compound	symmetry	case	theory	remark	result	lab value
Cu3Co4Ni5	No. 25	-	r²SCAN	-	net moment 0.90 μB per atom	-
TiSTe	P2/m	-	rVV10	-	density of states within about 0.2 eV of the Fermi level 0.364 states/eV per atom; shear modulus (Hill average) 19.93 GPa; Young's modulus (Hill average) 50.47 GPa; Poisson's ratio (Hill average) 0.266	-
Sr2BiI	No. 123	67% unlike-species pairs, P2/m ordering	HSE	doubtful: it includes the strain energy of another functional's geometry	energy relative to the R-3m order 69.35 meV/atom	-
IrCo3	Pm-3m	-	r²SCAN	-	mean Fermi velocity 4.056 10⁵ m/s; largest spin moment on one atom 2.080 μB	-
Hf5C4O	No. 166	-	GGA-PBEsol	-	density of states within about 0.2 eV of the Fermi level 0.273 states/eV per atom; shear modulus (Hill average) 166.2 GPa; Young's modulus (Hill average) 403.9 GPa; elastic constant C11 473.6 GPa; elastic constant C12 110.9 GPa; elastic constant C13 132.1 GPa	-
AgH2OCl	No. 51	+2% biaxial strain parallel to (001), zero out-of-plane strain	HSE	-	onset of strong absorption (10 per μm) 5.082 eV; reflectance at 589 nm 7.724 %; refractive index at 589 nm 1.770; extinction coefficient at 589 nm 0.000; refractive index at 193 nm 1.885; extinction coefficient at 193 nm 0.470	-
Mn2Co3Si	Cmmm	-	GGA-PBEsol	-	net moment 1.50 μB per atom	-
monoclinic Ag2CO3	-	+1.5% strain applied along the [100] axis	GGA-PBEsol	-	volume 12.4 Å³ per atom	unstrained Ag2CO3 (P21/m): volume = 12.57 Å³/atom (diffraction)